DFT results

| compound | space group | system | method | remark | result | experiment |
|---|---|---|---|---|---|---|
| tetragonal Ti2PN | P4/mmm | pressure: 9 GPa | MACE-MPA-0 (machine-learned potential) | - | cell volume per atom 12 Å³/atom | - |
| rhombohedral Li2CoMn3O8 | R-3m | - | PBE | - | net magnetization 0.6 Bohr magnetons per atom | - |
| monoclinic Cu7GeO8 | Cm | - | PBE | - | calculated Eg 0.0 eV | - |
| V2MoReS8 | - | nanosheet, uniaxially strained in-plane by +3%, normal to a shortest lattice vector | r2SCAN | - | calculated Eg 0.0 eV | - |
| HfZrO4 | Pc | -0.5% biaxial strain in the (010) plane | r2SCAN | - | static k value 19 | Hf0.5Zr0.5O2 (orthorhombic Pca2_1 (ferroelectric), Pca21): static permittivity 32 (film, 10 nm, 300 K, capacitance-electric field measurement) |
| columbite titanium dioxide | - | uniaxial strain ε = +2% along [010] | PBEsol | - | reciprocal of the direction-averaged inverse hole effective mass 1.110 m_0; energy difference ΔE with respect to the unstrained lattice 2.435 meV/atom; uniaxial stress (tension positive) 4.016 GPa | unstrained TiO2 (anatase, I41/amd): hole mass 0.8 m_e |
| hexagonal CdSiSe2 | P-6m2 | uniaxial strain ε = -3% along [0001] | rev-vdW-DF2 | - | cell volume per atom 26 Å³/atom | - |
| cubic nickel (Ni) | Im-3m | - | LDA | - | cell volume per atom 10 Å³/atom | Ni (Fm-3m): volume 10.94 Å³/atom (293 K, diffraction) |
| orthorhombic Fe2CoPt2Cu3 | Pmm2 | - | PBEsol | - | cell volume per atom 12 Å³/atom | - |
| hexagonal TaSiC2 | P63mc | - | SevenNet-0 (machine-learned potential) | doubtful: it relaxed to a cell whose proportions differ from the given one's by over 8% | elastic tensor component C44 71.38 GPa | - |
| TaMoP2Cl2 | P-6m2 | at 1 GPa | r2SCAN+rVV10 | - | density of states within about 0.2 eV of the Fermi energy 0.626 states/eV per atom | - |
| SiGe | Amm2 | +2.4% biaxial strain in the (100) plane | r2SCAN | - | frequency of the lowest Γ-point optical mode (negative values denote imaginary frequencies) 85.38 cm⁻¹ | - |
| orthorhombic SrPbZr2O6 | Pmm2 | uniaxial strain ε = -1.2% along [010] | PBE | - | cell volume per atom 15 Å³/atom | - |
| tetragonal Ba2CuWO6 | I4/mmm | - | SCAN | - | density of states within about 0.2 eV of the Fermi energy 0.239 states/eV per atom | - |
| 2H-cuprous aluminate | - | - | PBEsol | - | a-axis length 2.851 Å; length of lattice vector c 11.29 Å; density ρ 5.124 g/cm3; average nearest-neighbor distance 1.869 Å; shortest bond length from Cu to its first coordination sphere 1.856 Å; largest Cu–ligand distance in the first coordination shell 1.856 Å | a = 2.863, c = 11.314 Å; CuAlO2 (delafossite, R-3m): density 5.06 g/cm³ |
| trigonal PbCdSSe | P3m1 | uniaxial strain ε = -0.5% along [11-20] | LDA | - | calculated Eg (direct) 0.719 eV | - |
| β′-TiNi2Al | - | - | rev-vdW-DF2 | - | calculated Eg 0.0 eV | band gap 0 eV (Heusler, a metal, no gap) |
| hexagonal MoCo9 | P-6m2 | - | PET-OMat-S (machine-learned potential) | - | cell volume per atom 11 Å³/atom | - |
| ThCr2Si2-type LaCo2Si2 | I4/mmm | - | r2SCAN | - | density of states within about 0.2 eV of the Fermi energy 0.576 states/eV per atom | - |
| Lu2S2Se | P-3m1 | - | PET-OMat-S+D3(BJ) (machine-learned potential) | without LO-TO splitting | highest Γ-point phonon frequency 296 cm⁻¹ | - |
| tetragonal CaZn2Pb2 | P4/nmm | constrained to the CaZn2Ge2 lattice | LDA (VWN) | - | density of states within about 0.2 eV of the Fermi energy 0.186 states/eV per atom | - |
| monoclinic GeSi2C2Sn | Cm | uniaxial strain ε = -1% along [001] | PBEsol | - | cell volume per atom 15 Å³/atom | - |
| monoclinic GeSi5C5Sn | Pm | (001) plane strained biaxially by +2% | PBEsol | - | cell volume per atom 13 Å³/atom | - |
| trigonal Mo4GaCP2 | P-3m1 | - | PBE | - | formation enthalpy -0.3 eV atom⁻¹ | - |
| rhombohedral AgCuTcCl6 | R3 | - | rVV10 | - | a-axis length 6.292 Å; length of lattice vector c 17.39 Å; density ρ 4.029 g/cm3; average nearest-neighbor distance 2.337 Å | - |
| orthorhombic GeSi5 | Pmma | uniaxial strain ε = -2.4% along [010] | GFN1-xTB (tight binding) | doubtful: the gap is so narrow that the bands may be inverted | reciprocal of the direction-averaged inverse hole effective mass 0.279 m_0 | - |
| Mg2CdZnSe4 | P4mm | - | RPBE | - | formation enthalpy -0.8 eV atom⁻¹ | - |
| monoclinic Sc3In3AlN7 | Cm | - | PBEsol | - | calculated Eg (direct) 1.335 eV | - |
| alpha-Ga2O3 | R-3c | +0.8% biaxial strain in the (0001) plane | HSE06@PBE | - | calculated Eg (direct) 4.394 eV | unstrained Ga2O3 (corundum, R-3c): smallest direct gap 5.32 eV |
| monoclinic sodium carbonate (Na2CO3) | C2/m | (010) plane strained biaxially by +2% | PBEsol | doubtful | reciprocal of the direction-averaged inverse hole effective mass 2.893 m_0 | - |
| monoclinic B2NAs | Cm | - | PBE | - | ⟨d⟩ from the As site to its 4 NNs 2.049 Å | - |
| monoclinic InGa2Al3As6 | Cm | (001) plane strained biaxially by -1.5% | PBEsol | - | a-axis length 20.81 Å; b-axis lattice constant 4.008 Å; length of lattice vector c 7.077 Å; density ρ 4.669 g/cm3; average nearest-neighbor distance 2.451 Å; shortest bond length from Ga to its first coordination sphere 2.437 Å | - |